Simulation summary

SCAN run on V2MoO8 (space group Cmm2) finished: average volume per atom = 13 Å^3/atom; vs measured: volume = 13.18 Å³/atom (diffraction)
DFT-PBEsol run on LiHfCoGe (space group F-43m) finished: average volume per atom = 13 Å^3/atom
SevenNet-0 (machine-learned potential) run on Ru3Ag2Mn7 (space group P3m1) finished: average volume per atom = 13 Å^3/atom
MS1 run on SrIn (space group R-3m), started as CuPt type finished: average volume per atom = 37 Å^3/atom
MACE-MPA-0 (machine-learned potential) run on Zr3SnN (space group Cmcm) finished: average volume per atom = 18 Å^3/atom
DFT-PBEsol run on Cu6In2SnSb (space group Pmm2) finished: average volume per atom = 17 Å^3/atom
r2SCAN+rVV10 run on Ta3WTi2C6 (space group P-3m1), +0.5% uniaxial strain along [11-20] finished: average volume per atom = 11 Å^3/atom
DFT (LDA) run on KIrS2 (space group R-3m) finished: average volume per atom = 19 Å^3/atom
r2SCAN+D3(BJ) run on AuCl3 (space group P21/c), -1% biaxial strain in the (001) plane finished: average volume per atom = 26 Å^3/atom; vs measured: unstrained AuCl3 (P21/c): volume = 26.81 Å³/atom (diffraction)
DFT-HSE06 run on Rb2MgIBr3 (space group Immm), at 1.5 GPa finished: average volume per atom = 35 Å^3/atom
rMS-RPBEl run on W4AuGeC2 (space group P-6m2) finished: average volume per atom = 14 Å^3/atom
MACE-MPA-0 (machine-learned potential) run on Ba3Bi2N7 (space group I4/mmm) finished: average volume per atom = 19 Å^3/atom
DFT-r2SCAN run on Cd3Be2S5 (space group Imm2) finished: average volume per atom = 20 Å^3/atom
PET-OMAD-S+D3(BJ) (machine-learned potential) run on LaF2I (space group R-3m), +3% biaxial strain in the (0001) plane finished: average volume per atom = 21 Å^3/atom
PET-MAD-S 1.6 (machine-learned potential) run on Chevrel-phase Mo3Te4 finished: average volume per atom = 26 Å^3/atom; vs measured: volume = 24.94 Å³/atom (293 K, diffraction)
DFT-PBEsol run on ScNi2Si3 (space group I4/mmm) finished: average volume per atom = 14 Å^3/atom
MACE-MPA-0 (machine-learned potential) run on Nb4Al3Mo2 (space group P-3m1) finished: average volume per atom = 16 Å^3/atom
DFT-PBEsol run on Ba2Sr2Se3Te (space group I4/mmm) finished: average volume per atom = 35 Å^3/atom
DFT-PBEsol run on Nb3MoRu2 (space group P4/mmm), -1% biaxial strain in the (001) plane finished: average volume per atom = 16 Å^3/atom
DFT-PBEsol run on MgSiAsP (space group Cc), P1 order with 67% unlike pairs finished: average volume per atom = 22 Å^3/atom
PET-OMAD-S (machine-learned potential) run on In5N2Sb3 (space group Imm2), -1.6% uniaxial strain along [010] finished: average volume per atom = 23 Å^3/atom
MEAM (force field) run on L12 TiPd3 (space group Pm-3m), -2.4% biaxial strain in the (111) plane finished: average volume per atom = 15 Å^3/atom; vs measured: unstrained TiPd3 (Pm-3m): volume = 13.94 Å³/atom (diffraction)
AM05+U run on LiMgBN2 (space group I-4m2) finished: average volume per atom = 13 Å^3/atom
AM05 run on Ti3Ru (space group Fm-3m), at 10 GPa finished: average volume per atom = 14 Å^3/atom
PET-OMAD-S (machine-learned potential) run on GeO2 (space group I4/m) finished: average volume per atom = 11 Å^3/atom; vs measured: GeO2 (P42/mnm): volume = 9.21 Å³/atom (diffraction)
DFT-PBEsol run on NiPd2CuSn4 (space group C2/m), +1.2% uniaxial strain along [001] finished: average volume per atom = 19 Å^3/atom
DFT-r2SCAN run on Au2Pb5 (space group R-3m), at 0.5 GPa finished: average volume per atom = 29 Å^3/atom
DFT-r2SCAN run on Sr4SSe3 (space group P4/mmm) finished: average volume per atom = 30 Å^3/atom
DFT-r2SCAN run on WTlCl6 (space group F-43m) finished: average volume per atom = 29 Å^3/atom
PET-OMat-S (machine-learned potential) run on MnFe3 (space group P63/mmc) finished: average volume per atom = 10 Å^3/atom
SevenNet-l3i5 (machine-learned potential) run on Fe2NiPtGe8 (space group Immm) finished: average volume per atom = 18 Å^3/atom
DFT-PBEsol run on Mn4Ru8SbAs3 (space group Pm-3m), -1.5% uniaxial strain along [001] finished: average volume per atom = 14 Å^3/atom